Computed values

Ba2HgAsSb (space group P21/m) by PET-OMat-S (machine-learned potential) -> Voigt–Reuss–Hill shear modulus 12.85 GPa, VRH-averaged elastic modulus E 32.93 GPa, ν (Hill average) 0.282, isotropic aggregate VP 2.680 km/s, transverse sound velocity vt of the polycrystalline aggregate 1.478 km/s, Debye temperature ΘD from the average sound velocity 145.9 K
rhombohedral AgIn3Sn2S8 (space group #160) by r2SCAN -> lattice parameter a 7.980 Å, unit-cell parameter c 18.16 Å
OsRuP4 (space group P2/m), (110) surface, 7.5 Å film by HSEsol+SOC -> calculated band-gap energy 0.00 eV
tetragonal Zr4Zn3Al(110) slab (space group #123), film thickness 4.3 Å by r2SCAN -> electron work function 3.56 eV
trigonal Ni2AuInSb (space group #156), neutral gold vacancy, simulation box of 45 atoms by r2SCAN -> density of states within about 0.4 eV of the Fermi energy 0.437 states/eV per atom
tetragonal CaCoPdGe2 (space group #119) by rVV10 -> density of states within about 0.4 eV of the Fermi energy 0.604 states/eV per atom, spin polarization near EF -0.61 %, maximum site-projected spin moment 0.786 μB
Ti2InN MAX phase, gallium incorporated on the indium sublattice, 1 of 8 replaced by PET-OMAD-S (machine-learned potential) -> substitutional energy -0.35 eV
tetragonal ZrPdAg(110) slab (space group #107), film thickness 7.4 Å by HSE06 (remark: doubtful: it includes the strain energy of another functional's geometry) -> specific surface energy 1.50 J/m2
orthorhombic Al2SSe2 (space group #44) by r2SCAN -> heat of formation -1.09 eV/atom
Ca2Pd6Sb3 (space group P-62m), (10-10) surface, 13.2 Å film by r2SCAN -> mean nearest-neighbour distance 2.644 Å, distance between the top and bottom atomic planes of the slab 12.15 Å, shortest nearest-neighbor distance 2.511 Å
Heusler FeCo2Ge (space group Fm-3m) by PBEsol+DMFT -> maximum long-time d-shell magnetic moment in the paramagnetic phase 2.575 μB, maximum instantaneous local moment of a d shell 2.762 μB
tetragonal Nb5Pt4Cu(110) slab (space group #123), film thickness 3.9 Å by HSE06 (remark: doubtful) -> density of states within about 0.2 eV of the Fermi energy 0.842 states/eV per atom
rhombohedral Zr2GaC (space group #166) by LDA -> density of states within about 0.4 eV of the Fermi energy 0.387 states/eV per atom
monoclinic CaPS3 (space group #12) by LDA -> electron band mass 0.70 m_0
monoclinic CoI3 (space group #12), 2D sheet, 2L by r²SCAN+rVV10 -> cleavage energy 0.27 J/m2
monoclinic CdZn3O4 (space group #6), copper incorporated on the cadmium sublattice (site 2 of 2), 1 of 4 replaced by r²SCAN+D3(BJ)-ATM -> calculated widest DOS gap near the Fermi level EF 0.422 eV, calculated HOMO-LUMO gap 0.422 eV [experiment: CdZn3O4 (alloy, P63mc): band gap 2.46 eV (film, near-band-edge luminescence)]
trigonal Ir2BiO6(11-20) slab (space group #162), film thickness 5.3 Å by HSE06 (remark: not the ground state; doubtful: it includes the strain energy of another functional's geometry) -> specific surface energy 1.11 J/m2
orthorhombic In7AlP8 (space group #42), neutral indium vacancy (site 2 of 3), simulation box of 32 atoms by r2SCAN -> calculated widest DOS gap near the Fermi level EF 1.233 eV, calculated HOMO-LUMO gap 0.000 eV
tetragonal CuAsO4 (space group #82), neutral hydrogen at an interstitial site, simulation box of 24 atoms by HSE06 -> calculated widest DOS gap near the Fermi level EF 2.011 eV, calculated HOMO-LUMO gap 2.011 eV, net spin magnetic moment per cell 1 μB, maximum site-projected spin moment 0.769 μB
monoclinic SrAgSbSe3 (space group #11) by PBEsol -> bulk modulus 43 GPa
PtCu3 (space group Pm-3m), Mo substituting for Cu, 1 in 24 by HSE06 -> substitutional energy 1.06 eV
rhombohedral IrNiGe2Si2 (space group #166), aluminum incorporated on the germanium sublattice, 1 of 8 replaced by HISS -> density of states within about 0.4 eV of the Fermi energy 0.201 states/eV per atom
trigonal Hf2NbVN4 (space group #156) by r²SCAN-L -> density of states within about 0.4 eV of the Fermi energy 0.365 states/eV per atom
Ti3Sn (space group Pm-3m) by LDA -> density of states within about 0.4 eV of the Fermi energy 1.531 states/eV per atom
tetragonal Mg2FeRh4Ge (space group #123), neutral iron vacancy, simulation box of 32 atoms by r²SCAN+rVV10 -> density of states within about 0.4 eV of the Fermi energy 0.350 states/eV per atom, spin polarization near EF 0.78 %, net spin magnetic moment per cell 13.81 μB, maximum site-projected spin moment 3.551 μB
tetragonal Nb3Ru4Al(110) slab (space group #123), film thickness 8.7 Å by r²SCAN+SOC -> electron work function 4.46 eV
tetragonal Hf2Nb2CN3 (space group #123), neutral nitrogen vacancy (next to 4 Hf and 2 Nb), simulation box of 32 atoms by r2SCAN -> mean outward relaxation of the nearest neighbours around the defect -0.021 Å, maximum atomic displacement in the host lattice 0.075 Å
monoclinic InAlI4 (space group #11), neutral indium vacancy, simulation box of 24 atoms by r²SCAN+rVV10 -> net spin magnetic moment per cell 1 μB, maximum site-projected spin moment 0.337 μB
triclinic TiHf2NbO8 (space group #1), neutral oxygen vacancy (site 4 of 4), simulation box of 36 atoms by r2SCAN -> density of states within about 0.4 eV of the Fermi energy 0.255 states/eV per atom, spin polarization near EF 77.60 %, net spin magnetic moment per cell 2.983 μB, maximum site-projected spin moment 0.524 μB
tetragonal Sc2TiRh5B2 (space group #127), tantalum incorporated on the scandium sublattice, 1 of 8 replaced by LDA (remark: doubtful: it includes the strain energy of another functional's geometry) -> substitutional energy 1.79 eV
tetragonal Li2CrF6 (space group #136), neutral fluorine vacancy (site 1 of 2), simulation box of 36 atoms by r2SCAN -> net spin magnetic moment per cell 9 μB, maximum site-projected spin moment 2.434 μB
tetragonal Pb4SnS5(110) slab (space group #87), film thickness 6.6 Å by HSE06 -> ionization potential (IP) 4.45 eV